First-principles data

Experimentally, Mg3Al2Si3O12 (Ia-3d) has a band gap of 8.7 eV (pyrope, 300 K, normal-incidence specular reflectance). Within B3LYP, Mg3Al2Si3O12 garnet (structure relaxed at the r²SCAN level) is found to have a calculated energy gap of 7.52 eV.
In experiments on Ba0.6Sr0.4TiO3 (alloy, Pm-3m), the optical gap is 3.1 eV (ceramic, UV-vis absorption). Within B3LYP, Ba3Sr2Ti5O15 [C2/m] is found to have a calculated energy gap of 3.53 eV.
pyrite-type MnTe2 was studied in PBE0, where its calculated energy gap equals 1.41 eV.
Within HSE06, Zn2MoO4(SeO3) [P2_1, monoclinic] is found to have a calculated energy gap of 5.38 eV.
BaGa2Ge2O8 [P2_1/c, monoclinic] was studied in HSE06, where its calculated energy gap equals 5.33 eV.
Experiment gives MnPSe3 (R-3) an optical gap of 2.27 eV (at an unstated temperature, by optical absorption). MnPSe3 [R-3, rhombohedral] was studied in HSE06, where its calculated energy gap equals 2.59 eV.
Experimentally, HgSe (F-43m) has a band gap of 0.0 eV (zero-gap material). Within RPBE, zinc-blende HgSe [F-43m] is found to have a calculated energy gap of 0.00 eV.
Measurements on Pb4Ga4GeS12 (P-421c) find a band gap of 2.35 eV (optical spectrum). Within an optimally tuned hybrid with spin-orbit coupling, Pb4Ga4GeS12 [P-42_1c, tetragonal] (structure relaxed at the r²SCAN level) is found to have a calculated energy gap of 3.12 eV.